With PBE, we obtain for caesium calcium hydride (CsCaH₃) (Pm3̄m) an incompressibility of 23 GPa.

With PBE0@PBE, we obtain for ordered Ga₀.₅In₀.₅N (R3m) a calculated electronic band gap of 1.77 eV. Experiment gives Ga0.5In0.5N (alloy, wurtzite, P63mc) a band gap of 1.75 eV (film, 295 K, optical absorption).

With PBEsol, we obtain for ε-HfH2 (I4/mmm) an a-axis lattice constant of 3.466 angstrom, a unit-cell edge length c of 4.232 angstrom, a calculated density of 11.79 g/cm^3, an average nearest-neighbor distance of 2.030 angstrom, a shortest H–X distance (X in the first shell) of 2.030 angstrom and a maximum distance from H to its first-shell neighbors of 2.116 angstrom. When it is measured, a = 3.478, c = 4.361 Å (diffraction) and the density is 11.4 g/cm³.

Calculations on B3 aluminum monophosphide with GFN1-xTB (tight binding) yield a mean atomic volume of 21.5 A^3/atom.

With BLYP, we obtain for ordered Ta₀.₅Nb₀.₅P (P4/mmm) (remark: doubtful) an avg. Fermi velocity vF of 6.236 10⁵ m/s.

Calculations on IrSn2 (Fm-3m) with PBE yield a mean atomic volume of 22.1 A^3/atom. In the lab, it shows a volume of 21.22 Å³/atom (diffraction).

Calculations on Zr₃Al (Pm3̄m) with PBEsol yield a λe-ph of 0.401 and an electron mean free path at 300 K of 4.871 nm.

With Stillinger-Weber (force field), we obtain for zincblende zinc(II) sulfide a mean atomic volume of 19.7 A^3/atom. As measured, ZnS (F-43m) has a volume of 19.84 Å³/atom (diffraction).